AM05 predicts that Ca₂MgPd₂ [Immm] has a density of electronic states g(E) within roughly 0.2 eV on either side of the Fermi level of 0.420 states/eV per atom. r²SCAN gives Mg₆CdZnTe₈ [P4/mmm] (remark: doubtful) a density of electronic states g(E) within roughly 0.4 eV on either side of the Fermi level of 0.244 states/eV per atom. r²SCAN gives CaSiTeO₆ [P-6c2] (+1.5% uniaxial strain along [0001]) a volume per atom of 12.1 A^3/atom. Stillinger-Weber (force field) gives HgZn₂CdSSe₃ [Cm] a volume per atom of 24.5 A^3/atom. HSE predicts that Ga₄PAsSb₂ [Amm2] has a heat of formation of -0.31 eV/atom. PET-OMat-S (machine-learned potential) gives Sn₂TiSe₆ [C2/m] (remark: doubtful: it includes the strain energy of another functional's geometry) a heat of formation of -0.54 eV/atom. PET-OMAD-S (machine-learned potential) gives LiTiCu4 [F-43m] a compression modulus of 119 GPa. r²SCAN gives Al₃BN₂P₂ [P-4m2] (remark: doubtful) a direction-averaged hole mass m_h (harmonic mean) of 0.436 m0. r²SCAN predicts that Si₃Ge₂Sn [I-4m2] (-3.6% uniaxial strain along [001], other dimensions held) has a mean nearest-neighbour distance of 2.408 Å, a distance from tin to the closest atom in its first coordination shell of 2.556 Å and a longest Sn bond length in the first coordination shell of 2.556 Å. HSE predicts that Li₂MgZnN₂ [R3m] (+1.5% shear strain between [11-20] and [1-100]) has a calculated direct gap E_g,dir of 2.613 eV. LDA gives H₂As₂ZrO₆ [P-3m1] a calculated direct gap E_g,dir of 4.315 eV. AM05 gives V₂Ir₃Al [P4/mmm] a volume per atom of 13.4 A^3/atom. EAM (force field) gives Fe₂Co [P-3m1] a lowest optical phonon frequency at Γ (imaginary shown as negative) of 144.9 cm⁻¹. SOGGA gives chalcopyrite BeSiN₂ (remark: without LO-TO splitting) a top zone-centre optical mode of 887 cm⁻¹. Experimentally, GaS (3-layer polytype, R-3m) has a band gap of 2.55 eV (film, room-temperature photoluminescence). HSE06+D3(BJ) predicts that GaS [R-3m] has a calculated band gap E_g of 2.24 eV. HSE gives SnSiC [P-3m1] (-3% uniaxial strain along [1-100]) (remark: doubtful) a calculated band gap E_g of 0.24 eV. GGA-PBEsol predicts that PdMnO₂ [R-3m] (remark: doubtful; without LO-TO splitting) has a top zone-centre optical mode of 661 cm⁻¹. Experiment gives BeSe (F-43m) a highest zone-centre phonon of 501 cm⁻¹ (film, Raman scattering). r²SCAN gives zinc-blende BeSe [F-43m] (+3% shear strain between [001] and [110]) (remark: without LO-TO splitting) a top zone-centre optical mode of 506 cm⁻¹. MACE-MPA-0 (machine-learned potential) predicts that MgHfPtZn [F-43m] (+1.5% biaxial strain in the (001) plane) has a volume per atom of 17.5 A^3/atom. HSE gives In₂Al₂PSb₂As [C2] a mean In-site bond distance (CN = 4) of 2.697 Å. r²SCAN predicts that Pd3Hg [I4/mmm] (on the lattice of Pd3In) has a mean nearest-neighbour distance of 2.791 Å and a mean Hg-site bond distance (CN = 12) of 2.832 Å. PBEsol+DMFT gives NbTe2 [R3m] a long-time d-shell moment in the paramagnet (maximum over sites) of 0.303 μB, a largest equal-time local magnetic moment of any d shell of 1.760 μB and a quasiparticle mass enhancement 1/Z of 1.200. r²SCAN predicts that Ti8Mo2NiPd [I4/mmm] has a density ρ of 6.530 g cm⁻³, a mean nearest-neighbour distance of 2.689 Å, a lattice parameter a of 4.442 Å, a c lattice constant of 19.07 Å and a mean Pd-site bond distance (CN = 8) of 2.689 Å. MS-PBEl gives MgCd₂HgS₄ [Pm] an effective mass of electrons of 0.18 m0. mTASK predicts that Sc₂InAlN₄ [Pm] (remark: doubtful) has a direction-averaged hole mass m_h (harmonic mean) of 0.994 m0. r²SCAN+D3(BJ)-ATM predicts that CaMg₅P₄ [P-3m1] (+2.4% biaxial strain in the (0001) plane, other dimensions held) has a calculated direct gap E_g,dir of 2.310 eV. HSE predicts that Li₆BiSb [Pmmn] (2 + 2 superlattice) has a calculated band gap E_g of 0.95 eV. r²SCAN gives Ca₄Au₄AsP₃ [Imm2] (remark: doubtful) a mixing energy relative to CaAuAs and CaAuP in the P63mc structure of 1.891 meV atom⁻¹. r²SCAN gives Nb₃Mo₄ [R3m] a lattice parameter a of 4.530 Å, a c lattice constant of 19.53 Å, a density ρ of 9.511 g cm⁻³ and a mean nearest-neighbour distance of 2.743 Å. r²SCAN+D3(BJ) gives HfSeTe [P3m1] (at 6 GPa) a density of electronic states g(E) within roughly 0.2 eV on either side of the Fermi level of 0.217 states/eV per atom. In experiments on unstrained AlN (P63mc), the electron mobility is 426 cm²/(V s). In experiments on unstrained AlN (wurtzite, P63mc), the hole mobility is 14 cm²/(V s) (highest value). PBEsol on HSE06 bands + spin-orbit coupling predicts that AlN (-2.4% biaxial strain in the (11-20) plane) has a directionally averaged electron mobility at 300 K of 625.7 cm²/(V s), an electron mobility at 300 K averaged over directions in the strained plane of 553.5 cm²/(V s), an electron mobility perpendicular to the strained plane at 300 K of 770.0 cm²/(V s), an isotropically averaged hole mobility (T = 300 K) of 71.58 cm²/(V s), an average hole drift mobility in the plane of strain at 300 K of 86.91 cm²/(V s) and a 300 K hole mobility in the direction normal to the strained plane of 40.92 cm²/(V s). Experimentally, Lu2V2O7 (Fd-3m) has a saturation moment per atom of 0.169 μB (pyrochlore, 4.2 K). r²SCAN predicts that pyrochlore Lu₂V₂O₇ [Fd-3m] has a net magnetization of 0.18 μ_B/atom.